Computed values

8H-SiC, substitutional Pb impurity at the Si site (Pb_Si) (site 2 of 4), 3.12% Pb
functional: DFT-HSE06
computed widest DOS gap near the Fermi level EF: 2.353 eV
computed HOMO-LUMO gap: 2.353 eV
experiment: undoped SiC (8H, P63mc): band gap 2.86 eV (indirect, exciton gap)

monoclinic As2Se3 (space group P21/c), Co substituting for As (site 1 of 2), 1 in 16
functional: r2SCAN+D3(BJ)
computed widest DOS gap near the Fermi level EF: 0.864 eV
computed HOMO-LUMO gap: 0.864 eV
experiment: undoped As2Se3 (P21/c): band gap 1.8 eV

α-MgAgSb
functional: DFT-HSE06
computed widest DOS gap near the Fermi level EF: 0.285 eV
computed HOMO-LUMO gap: 0.285 eV
experiment: band gap 0.16 eV (estimate from experiment)

cubic ZrV2O7 (space group Pa-3, No. 205), substitutional Sb impurity at the Zr site (Sb_Zr), 1 in 4
functional: DFT-r2SCAN
computed widest DOS gap near the Fermi level EF: 2.816 eV
computed HOMO-LUMO gap: 0.000 eV
experiment: undoped ZrV2O7 (Pa-3): optical gap 2.05 eV (ceramic, 298 K, UV-vis absorption)

triclinic Mg2Ga10B3N3P12 (space group P1, No. 1), close pair
functional: DFT-r2SCAN
computed widest DOS gap near the Fermi level EF: 0.896 eV
computed HOMO-LUMO gap: 0.000 eV

thenardite-type Cd2SiO4, neutral Cd antisite on the Si site (Cd_Si), 28-atom cell
functional: B1WC
computed widest DOS gap near the Fermi level EF: 1.475 eV
computed HOMO-LUMO gap: 0.166 eV
M_tot per cell: 2 μB
largest on-site spin moment: 0.298 μB

Ga3Al5P7As (space group R3m), neutral Ga interstitial, 48-atom cell
functional: HSEsol
remark: doubtful: the moment doesn't fit the electron count, so bands are partly filled on this k-mesh
computed widest DOS gap near the Fermi level EF: 1.568 eV
computed HOMO-LUMO gap: 0.000 eV
M_tot per cell: 0.501 μB
largest on-site spin moment: 0.030 μB

Pb5CdS3Se3 (space group Pmm2)
functional: r2SCAN+rVV10
computed widest DOS gap near the Fermi level EF: 0.505 eV
computed HOMO-LUMO gap: 0.505 eV

rhombohedral LaBi2AlO6 (space group R3, No. 146), neutral vacancy on the O sublattice (V_O) (3-fold site), 30-atom cell
functional: r2SCAN+rVV10
computed widest DOS gap near the Fermi level EF: 1.151 eV
computed HOMO-LUMO gap: 0.669 eV

rhombohedral CdHg3Te4 (space group R3m, No. 160)
functional: HISS
computed widest DOS gap near the Fermi level EF: 0.473 eV
computed HOMO-LUMO gap: 0.473 eV

monoclinic LaY2Lu3O9 (space group Cm, No. 8), neutral Lu antisite on the Y site (Lu_Y) (site 1 of 2), 30-atom cell
functional: DD-PBE0+SOC
computed widest DOS gap near the Fermi level EF: 5.915 eV
computed HOMO-LUMO gap: 5.915 eV

triclinic Hf5SSe9 (space group P1, No. 1), substitutional I impurity at the Se site (I_Se) (site 7 of 9), 1 in 18
functional: TASK
computed widest DOS gap near the Fermi level EF: 1.414 eV
computed HOMO-LUMO gap: 0.000 eV

monoclinic CdZnSeTe (space group Pm, No. 6), substitutional Sb impurity at the Cd site (Sb_Cd) (site 2 of 2), 1 in 8
functional: DFT-HSE06
computed widest DOS gap near the Fermi level EF: 1.524 eV
computed HOMO-LUMO gap: 0.000 eV

triclinic Al5B20CN24 (space group P1, No. 1)
functional: DFT-HSE06
computed widest DOS gap near the Fermi level EF: 2.841 eV
computed HOMO-LUMO gap: 1.491 eV
largest on-site spin moment: 0.317 μB

rhombohedral AgNCO (space group R-3, No. 148)
functional: vdW-DF-cx
computed widest DOS gap near the Fermi level EF: 2.953 eV
computed HOMO-LUMO gap: 2.953 eV

orthorhombic In3Ga3Al2N8 (space group C222, No. 21), substitutional Cd impurity at the Al site (Cd_Al), 1 in 4
functional: DFT-HSE06
computed widest DOS gap near the Fermi level EF: 1.793 eV
computed HOMO-LUMO gap: 0.000 eV

trigonal Zr2SnS6 (space group P-3m1, No. 164), neutral Sn antisite on the S site (Sn_S) (site 2 of 3), 36-atom cell
functional: HSE06+D3(BJ)
computed widest DOS gap near the Fermi level EF: 0.451 eV
computed HOMO-LUMO gap: 0.451 eV

monoclinic La3BiO3 (space group C2/m, No. 12), substitutional Sr impurity at the La site (Sr_La) (site 1 of 3), 1 in 18
functional: DFT-HSE06
computed widest DOS gap near the Fermi level EF: 0.801 eV
computed HOMO-LUMO gap: 0.000 eV

GeBrAt (space group P3m1), Se substituting for At, 1 in 9
functional: r2SCAN+rVV10
computed widest DOS gap near the Fermi level EF: 1.912 eV
computed HOMO-LUMO gap: 0.000 eV

Nb2AsP (space group C2)
functional: r2SCAN50
computed widest DOS gap near the Fermi level EF: 0.704 eV
computed HOMO-LUMO gap: 0.704 eV

thortveitite-type Sc2Ge2O7 (space group C2/m, No. 12), substitutional Pb impurity at the Sc site (Pb_Sc), 25% Pb
functional: DFT-r2SCAN
computed widest DOS gap near the Fermi level EF: 2.776 eV
computed HOMO-LUMO gap: 0.000 eV

hexagonal La3AgSnS7 (space group P6_3, No. 173)
functional: DFT-HSE06
computed widest DOS gap near the Fermi level EF: 2.966 eV
computed HOMO-LUMO gap: 2.966 eV

monoclinic InVO4 (space group C2/m), Cd substituting for In (site 1 of 2), 1 in 4
functional: DFT-HSE06
computed widest DOS gap near the Fermi level EF: 2.262 eV
computed HOMO-LUMO gap: 2.145 eV
M_tot per cell: 1 μB
largest on-site spin moment: 0.409 μB

In3Al3B2N8 (space group Cmm2), Cd substituting for In (site 2 of 2), 1 in 6
functional: DFT-HSE06
computed widest DOS gap near the Fermi level EF: 1.663 eV
computed HOMO-LUMO gap: 0.000 eV